GGA-PBE predicts that MnAs2O6 [P-31m] has a V/N of 11 Å3/atom.
Experimentally, GaAs (F-43m) has a volume of 22.59 Å³/atom (diffraction). GGA-PBE gives zinc-blende GaAs [F-43m] a V/N of 24 Å3/atom.
vdW-DF2 predicts that O3-NaCoO2 [R-3m] (+2.4% uniaxial strain along [1-100]) has a V/N of 10 Å3/atom.
DFT-LDA gives CaI2 [P63mc] a V/N of 37 Å3/atom.
SevenNet-l3i5+D3(BJ) (machine-learned potential) gives gamma-Sn3N4 a V/N of 13 Å3/atom.
Experimentally, BaAg2S2 (P-3m1) has a volume of 23.97 Å³/atom (diffraction). GGA-PBEsol predicts that BaAg2S2 [P-3m1] has a V/N of 23 Å3/atom.
rigid-ion Morse (force field) predicts that MgZn2O3 [Imm2] (-2.4% uniaxial strain along [001]) has a V/N of 12 Å3/atom.
Experimentally, LiVS2 (P-3m1) has a volume of 15.19 Å³/atom (diffraction). MACE-MPA-0 (machine-learned potential) predicts that LiVS2 [C2/m] has a V/N of 15 Å3/atom.
PBE+D3(BJ) gives SnPtS2Se2 [P2/m] a V/N of 22 Å3/atom.
In experiments on Ga4GeO8 (C2/m), the volume is 10.84 Å³/atom (diffraction). BLYP predicts that α-Ga4GeO8 [C2/m] has a V/N of 12 Å3/atom.
PBE+D3(BJ) predicts that In4Se3S [P3m1] (+0.5% uniaxial strain along [1-100]) has a V/N of 28 Å3/atom.
PBE+D3(BJ) gives W4Se5Te3 [Cm] a V/N of 21 Å3/atom.
r²SCAN gives ScInN2 [R-3m] a V/N of 12 Å3/atom.
PET-OMat-S (machine-learned potential) gives SiSn [R3m] a V/N of 28 Å3/atom.
In the lab, Gd2CuO4 (I4/mmm) shows a volume of 12.85 Å³/atom (diffraction). MACE-MPA-0 (machine-learned potential) predicts that Gd2CuO4 [I4/mmm] has a V/N of 13 Å3/atom.
GGA-PBEsol gives BaPbZr2O6 [P4mm] a V/N of 14 Å3/atom.
GGA-PBEsol gives TiSi [Cmmm] a V/N of 14 Å3/atom.
PET-OMat-S (machine-learned potential) gives Li2FeCoO4 [R-3m] a V/N of 8 Å3/atom.
As measured, Ge (Fd-3m) has a volume of 22.64 Å³/atom (298 K, diffraction). GFN1-xTB (tight binding) gives 4H-Ge (initialized in the P63/mmc phase) a V/N of 24 Å3/atom.
Experimentally, SnO2 (P42/mnm) has a volume of 11.92 Å³/atom (diffraction). GGA-PBEsol gives SnO2 [Pbca] a V/N of 13 Å3/atom.
PET-OMat-S (machine-learned potential) predicts that Hf6CoNi3Si6 [Cm] (+1.5% biaxial strain in the (001) plane) has a V/N of 16 Å3/atom.
PET-OMat-S+D3(BJ) (machine-learned potential) predicts that In2PAs [P3m1] ((0001) plane strained biaxially by +3%) has a V/N of 28 Å3/atom.
GGA-PBE gives InGaAl4Sb6 [P3m1] (+0.8% biaxial strain in the (0001) plane) a V/N of 32 Å3/atom.
GGA-PBEsol gives CdGeCO [R3m] a V/N of 15 Å3/atom.
DFT-LDA gives HfW3Mo2N6 [C2/m] (at 4 GPa) a V/N of 10 Å3/atom.
GGA-PBE gives Tl3TaSe4 [I-43m] a V/N of 33 Å3/atom.
As measured, unstrained KSrCO3F (P-6m2) has a volume of 16.07 Å³/atom (293 K, diffraction). r²SCAN predicts that KSrCO3F [P-6m2] (uniaxial strain ∥ [0001]: +1.5%) has a V/N of 16 Å3/atom.
When K2AgI3 (Pnma) is measured, the volume is 38.52 Å³/atom (diffraction). DFT-LDA gives K2AgI3 [P-3m1] a V/N of 34 Å3/atom.
PBE+D3(BJ) gives NbSnS2Se2 [P-6m2] (at 6 GPa) a V/N of 19 Å3/atom.
PBE+U gives Y2CoAsO7 [Imma] a V/N of 12 Å3/atom.
GGA-PBEsol gives Hg2Cd3S4Se [R3m] a V/N of 26 Å3/atom.
When KLiSe (P4/nmm) is measured, the volume is 24.62 Å³/atom (diffraction). PBE+D4 gives KLiSe [P4/nmm] a V/N of 24 Å3/atom.